Computed values

We ran LAK on GeWO5 [I4mm] and found that its calculated bandgap energy is 2.44 eV. We ran PBEsol on CsCl-type GdCd (fixed GdMg cell) and found that its calculated bandgap energy is 0.00 eV. We ran revPBE+D3 on CdZnO2 [#115] (-0.75% [100] uniaxial strain) and found that its calculated bandgap energy is 0.20 eV. When Hf3ZrO8 [Amm2] is calculated with HSE06@PBE, the calculated bandgap energy is 6.38 eV. We ran PBE on TiVO4 [#119] (+1.2% [001] uniaxial strain) and found that its calculated bandgap energy is 0.00 eV. When BaAl2ZrO6 [#121] is calculated with WC, the calculated bandgap energy is 2.99 eV. When AgAlS2 [#156] is calculated with PBE0@PBE, the calculated bandgap energy is 3.56 eV. Measurements on AgAlS2 (chalcopyrite, I-42d) find a band gap of 3.13 eV. When InAl2P3 [#156] (+2% [1-100] uniaxial strain) is calculated with HSE06@PBE, the calculated bandgap energy is 1.93 eV. When Pb7S2Se5 [#12] is calculated with LDA (remark: doubtful: the gap is so narrow that the bands may be crossed or inverted), the calculated bandgap energy is 0.12 eV. When Cu2AlGaO4 [#149] is calculated with revPBE, the calculated bandgap energy is 1.49 eV. When CuAl0.5Ga0.5O2 (alloy, R-3m) is measured, the band gap is 2.84 eV (optical absorption). When PbSiCSe [R3m] (at 2 GPa) is calculated with HSE06, the calculated bandgap energy is 1.28 eV. We ran B3LYP on ScNbS4 [#82] and found that its calculated bandgap energy is 2.99 eV. We ran HSE06 on CuSiO3 [#31] (pressure: 2 GPa) and found that its calculated bandgap energy is 0.00 eV. When CuSiO3 (dehydrated dioptase, R-3) at ambient pressure is measured, the band gap is 3.52 eV (powder, 300 K, UV-VIS reflectance). When InGaAl3N5 [#160] (-1% (0001) biaxial strain) is calculated with PBE, the calculated bandgap energy is 1.14 eV. When Cs2AgSbBr6 double perovskite [#225] (-3% (001) biaxial strain) is calculated with HSE06@PBE, the calculated bandgap energy is 1.36 eV. As measured, unstrained Cs2AgSbBr6 (double perovskite, Fm-3m) has a band gap of 1.64 eV (indirect). When Mg2Zn2S3Se [#156] (+2.4% biaxial strain parallel to (10-10), zero out-of-plane strain) is calculated with revPBE+SOC, the calculated bandgap energy is 1.84 eV. We ran PBE0@PBE on Al5GaAs4Sb2 [#1] (+2% biaxial strain parallel to (100), zero out-of-plane strain) and found that its calculated bandgap energy is 1.97 eV. When Al2PN [P-4m2] (at 2 GPa) is calculated with r2SCAN, the calculated bandgap energy is 0.00 eV. We ran GW (G0W0@PBE) on ScGaN2 [#166] (+1% (0001) biaxial strain) and found that its calculated bandgap energy is 2.58 eV. When Ta7Fe6 [R-3m] (+1.6% biaxial strain in the (0001) plane) is calculated with PBEsol, the calculated bandgap energy is 0.00 eV. When W2S3Te [P3m1] is calculated with HSE06@PBE, the calculated bandgap energy is 1.04 eV. We ran PBE on ScCu2InO4 [#164] and found that its calculated bandgap energy is 0.63 eV. We ran r²SCAN+rVV10 on SnWS4 [#10] (pressure: 3 GPa) and found that its calculated bandgap energy is 0.00 eV. When KLuF4 [#166] is calculated with PBEsol (remark: doubtful), the calculated bandgap energy is 7.15 eV.